DFT results

DFT (PBE) predicts that a (11-20) surface slab of CdZn (≈9 Å thick, Cd → Ag substitution at the outermost Cd sites) has a mean NN distance of 2.680 Å, a thickness d from the bottommost to the topmost atom of 7.034 Å and a substituent–host NN distance in the slab of 2.757 Å.
DFT (PBE) gives titanium orthosilicate (TiSiO<sub>4</sub>) (space group Pmn2<sub>1</sub>) a computed band gap of 1.67 eV.
DFT (PBEsol) predicts that a neutral Ga antisite on the Al site (GaAl) in YGaAl<sub>2</sub>N<sub>4</sub> (space group P-42m) (32-atom supercell) has a mean outward relaxation of the nearest neighbours around the defect of 0.054 Å and a maximum host-atom displacement of 0.057 Å.
DFT (PBEsol) gives Ta<sub>5</sub>NbCN<sub>2</sub> (space group P1) an electronic density of states near the Fermi level (within about 0.4 eV) of 0.326 states/eV per atom.
DFT (PBE) gives the (11-20) face of La<sub>2</sub>YLuO<sub>6</sub> (space group P3m1) (slab thickness = 7.6 Å) an electron affinity of 1.39 eV.
r2SCAN meta-GGA predicts that the (110) face of magnesium germanium diphosphide (MgGeP<sub>2</sub>) (space group I-42d) (slab thickness = 4.1 Å) has an ionization potential (IP) of 5.87 eV.
DFT-LDA predicts that a neutral Hf vacancy (site 1 of 3) in Hf5CN4 (space group R-3m) (30-atom cell) (remark: doubtful) has an electronic density of states near the Fermi level (within about 0.4 eV) of 0.218 states/eV per atom.
DFT-LDA predicts that substitutional C on the N site (CN) in Al<sub>2</sub>NP (space group P3m1) (sublattice concentration 1/9) has a computed E<sub>LUMO</sub> − E<sub>HOMO</sub> of 0.000 eV.
PET-OMAD-S (machine-learned potential) predicts that the (100) face of CdZn<sub>4</sub>S<sub>5</sub> (space group I-4m2) (slab thickness = 5.9 Å) has a surface energy σ of 0.52 J/m².
PBE0@PBE gives the (0001) face of beta-trisilicon tetranitride (slab thickness = 7.3 Å) a computed band gap of 4.09 eV. In the lab, bulk Si3N4 (amorphous) shows a band gap of 5.0 eV (approximate value).
DFT (PBEsol) predicts that the (110) face of NiCu<sub>2</sub>Al (space group F-43m) (slab thickness = 8.1 Å) has a work function φ of 4.86 eV.
DFT (PBEsol) gives a neutral native Zr interstitial (Zr<sub>i</sub>) in ZrPtGe<sub>2</sub> (space group Pmn2<sub>1</sub>) (32-atom supercell) an electronic density of states near the Fermi level (within about 0.4 eV) of 0.427 states/eV per atom.
PBE+D3 predicts that Sr<sub>2</sub>Bi (space group I4/mmm) has a computed band gap of 0.00 eV.
DFT (PBE) gives TaMo<sub>3</sub> (space group Fm-3m) a formation energy per atom of -0.11 eV atom⁻¹.
r2SCAN meta-GGA predicts that ScAgP<sub>2</sub>S<sub>6</sub> (space group P-31c) has a directionally averaged hole effective mass (harmonic mean) of 2.197 m₀.
PBEsol+D3(BJ)+U gives a neutral vacancy on the Zn sublattice (VZn) (next to 1 S and 3 Se) in Zn<sub>3</sub>SSe<sub>2</sub> (space group P3m1) (24-atom supercell) (remark: doubtful: the moment doesn't fit the electron count, so bands are partly filled on this k-mesh) a total spin magnetic moment of the cell of 0.606 Bohr magnetons and a largest local magnetic moment (spin contribution) of 0.086 Bohr magnetons.
DFT (PBEsol) gives the (110) face of GeBiTe<sub>2</sub> (space group P2/m) (slab thickness = 6.2 Å) a mean NN distance of 2.780 Å, a film thickness measured between the outermost atomic centers of 3.860 Å and a minimum interatomic distance of 2.732 Å.
DFT-LDA predicts that a neutral vacancy on the Pt sublattice (VPt) in Ti<sub>4</sub>PdPt<sub>3</sub>Ge<sub>4</sub> (space group P-43m) (24-atom cell, chemical potentials of the pure elements) (remark: doubtful: it includes the strain energy of another functional's geometry) has an energy of formation of 3.74 eV.
DFT (PBEsol) predicts that substitutional H on the O site (HO) (site 3 of 5) in In<sub>2</sub>GeSiO<sub>7</sub> (space group Cm) (sublattice concentration 1/21) has a substitutional energy of 4.71 eV.
DFT (PBE) predicts that substitutional P on the O site (PO) (next to 2 Ta) in Ba<sub>2</sub>ScTaO<sub>6</sub> (space group Amm2) (sublattice concentration 1/18) has a lattice parameter a of 8.403 Å, a unit-cell parameter b of 6.019 Å, a cell parameter along the c axis of 6.003 Å, a ⟨d<sub>NN</sub>⟩ (dopant site, 2-fold coordination) of 2.460 Å and a relative change in mean atomic volume of 4.472 %.
DFT-LDA predicts that the (100) face of SnGe<sub>3</sub> (space group Pmn2<sub>1</sub>) (6.3 Å thick hydrogen-passivated film) has an electron affinity of 3.34 eV.
optB88-vdW gives W<sub>2</sub>S<sub>3</sub>Te (space group Pmn2<sub>1</sub>) a computed band gap of 0.70 eV.
DFT-LDA predicts that a sheet of MgNSe3 (space group R-3) (1 layer) has an electron affinity of 5.62 eV.
PBE+D3 predicts that a 2D form of SnSSe (space group P3m1) (3-layer) has a computed band gap of 0.72 eV. Experimentally, SnSSe (alloy, P-3m1) has a band gap of 1.59 eV (nanostructure, diffuse reflectance).